Simulation summary

Crystal	Symmetry	Case	Method	Calculated max. energy gap near E$_{F}$ [eV]	Calculated electronic gap between occupied and empty levels [eV]	experiment
Mg$_{3}$Zn$_{3}$S$_{5}$Se	P3m1	-	PBEsol0	3.591	3.591	-
La2Y3LuO9	Cm	-	HSE06@PBE	5.442	5.442	-
Zn$_{4}$TeS$_{3}$	P-43m	substitutional I on the Te site (ITe), on 1 of 4 sublattice sites	mBJ	2.226	0.000	-
CsBe2BO3F2	R32	-	HSE03	7.556	7.556	optical gap 8.23 eV (UV absorption edge)
WMoSeTe$_{3}$	P3m1	-	PBE0	1.772	1.772	-
ZnCdTe$_{2}$	R3m	-	PBE0@PBE	2.002	2.002	-
inverse spinel magnesium gallate	Imma	neutral vacancy on the O sublattice (VO) (next to 3 Ga and 1 Mg), supercell of 28 atoms	HSE06@PBE	2.256	2.256	-
Li$_{5}$CuO$_{2}$S	P4/mmm	neutral S on the Cu site (SCu), supercell of 36 atoms	PBE	2.460	0.000	-